DFT results

LiTlCl2 (lithium thallium chloride) in No. 63, -3% biaxial strain in the (010) plane by HSE06 hybrid DFT -> calculated smallest direct gap 4.531 eV
AlAsSiSe in No. 156 by HISS+SOC -> calculated smallest direct gap 2.863 eV
InAl3P2Sb2 in P-4m2 by evGW0@PBEsol -> calculated smallest direct gap 1.786 eV
Ba2Lu2Ag2SeS5 in No. 8 by r2SCAN+SOC -> calculated smallest direct gap 1.391 eV
scheelite strontium tungsten oxide in No. 88, +1.5% uniaxial strain along [110], other dimensions held by HISS -> calculated smallest direct gap 6.835 eV
BiSbS3 in No. 31 by vdW-DF3-opt2 -> calculated smallest direct gap 1.250 eV
CaIn2SnO6 in R3 by HLE16 -> calculated smallest direct gap 2.914 eV
As2SSe2 in No. 166 by HSE06+D3 -> calculated smallest direct gap 0.957 eV
SnSiGe2 in No. 115, -2.25% biaxial strain in the (001) plane by PBE0 -> calculated smallest direct gap 1.539 eV
AgCdIrH6 (silver cadmium iridium hydride) in No. 216 by HSE06 hybrid DFT -> calculated smallest direct gap 4.277 eV, hole mass (harmonic mean over directions) 0.828 m_e
In3Ga2AlP6 (indium gallium aluminum phosphide) in No. 115 by HISS -> calculated smallest direct gap 2.438 eV
Pb4CdS3Se2 in I4mm by vdW-DF-cx -> calculated smallest direct gap 0.594 eV
Ga2BP3 in No. 44, on the lattice of Al2BP3 by HSE06 hybrid DFT -> calculated smallest direct gap 1.916 eV
RbLuTe2 (rubidium lutetium telluride) in No. 166, on the lattice of CsLuTe2 by r2SCAN+D3(BJ) -> calculated smallest direct gap 2.211 eV
caesium arsenide in No. 225 by HSE06 hybrid DFT -> calculated smallest direct gap 1.683 eV
CaCdZn2S4 (calcium cadmium zinc sulfide) in No. 38 by HSE06 hybrid DFT -> calculated smallest direct gap 2.635 eV
Mg5ZnO6 (magnesium zinc oxide) in No. 164, +1.5% biaxial strain in the (0001) plane by MS-PBEl -> calculated smallest direct gap 3.806 eV
chalcopyrite cadmium germanium diarsenide, +3% uniaxial strain along [110] by B1WC (remark: doubtful) -> calculated smallest direct gap 0.465 eV [observed: unstrained CdGeAs2 (I-42d): band gap = 0.53 eV]
H4GeNCl3 in No. 146 by rVV10 (remark: doubtful: it relaxed to a cell whose proportions differ from the given one's by over 8%) -> calculated smallest direct gap 2.197 eV
KLaTi2O6 (potassium lanthanum titanium oxide) in No. 44 by r2SCAN meta-GGA -> calculated smallest direct gap 2.419 eV
Pb3CdS4 (lead cadmium sulfide) in No. 166 by HSEsol+SOC -> calculated smallest direct gap 0.673 eV
tripotassium bismuthide in No. 194, on the lattice of K3Sb by DFT (PBEsol) (remark: doubtful: the gap is so narrow that the bands may be crossed or inverted) -> calculated smallest direct gap 0.171 eV
Zn2Zr3O8 in C2/m by DFT (PBEsol) -> calculated smallest direct gap 3.486 eV
pyrite-type ruthenium ditelluride by WC (remark: doubtful: the gap is so narrow that the bands may be crossed or inverted) -> calculated smallest direct gap 0.313 eV